DFT results

Calculations on PbGe3Se2Te2 (Cm) with HSE06 yield a calculated energy gap of 0.90 eV. Calculations on Cu₃AgIn (Cm) (P = 20 GPa) with vdW-DF3-opt1 yield a calculated energy gap of 0.00 eV. With PBEsol, we obtain for AuCrS₂ (R-3m) (-1% (10-10) biaxial strain) a cell volume per atom of 18.1 A^3/atom. Experiment gives unstrained AuCrS2 (R3m) a volume of 18.78 Å³/atom (diffraction). With HSE06, we obtain for Mo₅CuAl₂ (P-4m2) a calculated energy gap of 0.00 eV. With BLYP, we obtain for BaZnOS (P6₃mc) (remark: doubtful: it includes the strain energy of another functional's geometry) a formation energy per atom of -1.98 eV atom⁻¹. With HSE06, we obtain for Sr₂CoRuFe₂Si₄ (C222) an electronic DOS in a window of about ±0.2 eV centered on the Fermi energy of 0.337 states/eV per atom. With HSE06, we obtain for NbMoN₂ (Pmc2₁) an electronic DOS in a window of about ±0.2 eV centered on the Fermi energy of 0.356 states/eV per atom. With HSE06, we obtain for MgYPt₄ (F-43m) a minimum optical phonon frequency ω_min at the Γ point (imaginary modes negative) of 10.14 cm^-1.